Simulation summary

crystal  symmetry  system  theory  remark  result  lab value
La<sub>2</sub>YLuO<sub>6</sub>  #6  -  SevenNet-l3i5 (machine-learned potential)  -  lowest optical phonon frequency at Γ (imaginary shown as negative) 71.84 cm^-1  -
VSe<sub>2</sub>  #164  -  PBE+D3(BJ)  not the ground state; without LO-TO splitting  highest Γ-point phonon frequency 349 cm^-1  -
W<sub>2</sub>IrPt  #25  -2.25% biaxial strain in (100), no Poisson relaxation  optB88-vdW  -  N(E) within ~0.2 eV of E<sub>F</sub> 0.500 states/eV per atom; mean Fermi speed 5.266 10⁵ m/s; strain energy per atom 40.87 meV/atom; average of the two in-plane principal stresses (tension taken as positive) -20.03 GPa  -
InGaAl2Sb4  No. 25  -  DFT-r2SCAN  doubtful: it includes the strain energy of another functional's geometry  ΔE<sub>f</sub> -0.24 eV atom⁻¹  -
MgPb  #51  +3% biaxial strain in (001), no Poisson relaxation  DFT-PBE  -  mean Fermi speed 10.60 10⁵ m/s; average of the two in-plane principal stresses (tension taken as positive) 2.049 GPa  -
TiSe2  -  sheet, on the lattice of HfSe2  DFT-PBEsol  -  CBM depth below vacuum 5.42 eV  -
MgSiO<sub>3</sub>  #8  -  DFT-PBEsol  -  atomic volume 9.9 Å³/atom  MgSiO3 (Pbca): volume 10.43 Å³/atom (diffraction)
In<sub>4</sub>SiO<sub>8</sub>  #12  at 1.5 GPa  DFT-r2SCAN  -  distance from Si to its farthest first-shell neighbor 1.692 Å; volume change -2.303 %  -
YGaN<sub>2</sub>  #115  uniaxial [001] strain of +1.5%  DFT-PBE  -  a 3.480 Å; lattice parameter c 4.955 Å; mass density 5.165 g/cm3; average nearest-neighbor distance 2.093 Å; smallest first-neighbour distance of gallium 2.045 Å; distance from Ga to its farthest first-shell neighbor 2.045 Å  -
zinc-blende BeS  -  -  PET-MAD-S 1.6 (machine-learned potential)  -  atomic volume 14.4 Å³/atom  -
NiPS<sub>3</sub>  #12  -  PBE+D3(BJ)  -  atomic volume 17.6 Å³/atom  -
RuCoNiSi<sub>6</sub>  #156  +0.75% isotropic strain within the (0001) plane  DFT-r2SCAN  -  theoretical bandgap 0.00 eV  -
LiPdGaF<sub>6</sub>  #163  +1% isotropic strain within the (0001) plane  PET-OMat-S (machine-learned potential)  -  atomic volume 12.0 Å³/atom  -
Fe<sub>4</sub>PtNi<sub>3</sub>  #12  -  DFT-PBE  -  ΔE<sub>f</sub> -0.11 eV atom⁻¹  -
AuNiAl<sub>4</sub>  #66  -  PET-OMat-S (machine-learned potential)  -  atomic volume 15.8 Å³/atom  -
alabandite (MnS)  -  at 12 GPa  SevenNet-l3i5 (machine-learned potential)  not the ground state  atomic volume 12.9 Å³/atom  MnS (Fm-3m) at ambient pressure: volume 17.82 Å³/atom (diffraction)